Calculated properties

Calculations on a sheet of PdTeI2 with PBEsol yield a calculated maximum gap around the Fermi energy of 0.438 eV and a calculated energy separation between the highest filled and lowest empty states of 0.438 eV. With HSE12s, we obtain for Sn_Ge (site 8 of 8) in ordered GeS0.125Se0.25Te0.625 (Pm) (on 1 of 16 sublattice sites) a calculated maximum gap around the Fermi energy of 0.457 eV and a calculated energy separation between the highest filled and lowest empty states of 0.457 eV. With r²SCAN, we obtain for As_Te (next to 4 Pb and 2 Sn) in SnPb3Te4 (Cmmm) (on 1 of 16 sublattice sites) a calculated maximum gap around the Fermi energy of 0.483 eV and a calculated energy separation between the highest filled and lowest empty states of 0.000 eV. Calculations on CuKS (Pnma) with HSE06 yield a calculated maximum gap around the Fermi energy of 3.083 eV and a calculated energy separation between the highest filled and lowest empty states of 3.083 eV. With GW (G0W0@PBE), we obtain for Ba_Sr in cubic perovskite TiSrO3 (on 1 of 8 sublattice sites) a calculated maximum gap around the Fermi energy of 2.835 eV and a calculated energy separation between the highest filled and lowest empty states of 2.835 eV. When undoped TiSrO3 (perovskite, Pm-3m) is measured, the band gap is 3.27 eV. With HSE06, we obtain for a neutral Cl vacancy (next to 1 Fr and 5 Tl) in FrTl2Cl3 (I4/mmm) (30-atom cell) a calculated maximum gap around the Fermi energy of 2.915 eV, a calculated energy separation between the highest filled and lowest empty states of 0.738 eV, a net spin magnetization integrated over the cell of 1 Bohr magnetons and a maximum site-projected spin moment of 0.115 Bohr magnetons. With HSE06, we obtain for Sb_Ge in ordered LiSn0.5Ge0.5S2 (Cm) (on 1 of 4 sublattice sites) (remark: doubtful) a calculated maximum gap around the Fermi energy of 0.856 eV. Calculations on ordered ZnS0.25Te0.75 (R3m) with HSE06 yield a calculated maximum gap around the Fermi energy of 1.431 eV and a calculated energy separation between the highest filled and lowest empty states of 1.431 eV.